Simulation summary

PET-OMat-S (machine-learned potential) run on intermetallic ScAg₄ (space group No. 87) finished: volume = 18.2 Å³/atom; vs measured: volume = 17.58 Å³/atom (diffraction)
r²SCAN+SOC run on sulvanite Cu3NbTe4 (space group P-43m) finished: volume = 26.5 Å³/atom